How well do first-principles methods describe Cu3AgV4O12 (Im-3)?

### Lattice constant a
| source | value | notes |
|---|---|---|
| measured | 7.279 Å | 300 K, diffraction |
| r²SCAN | 7.237 Å | calculated |

### Volume
| source | value | notes |
|---|---|---|
| measured | 9.64 Å³/atom | 300 K, diffraction |
| r²SCAN | 9.53 Å³/atom | calculated |
| PET-MAD-S 1.6 (machine-learned potential) | 9.464 Å³/atom | calculated |
| r2SCAN+U | 9.61 Å³/atom | calculated |
| GGA-PBEsol | 9.417 Å³/atom | calculated |
| GGA-PBE | 9.76 Å³/atom | calculated |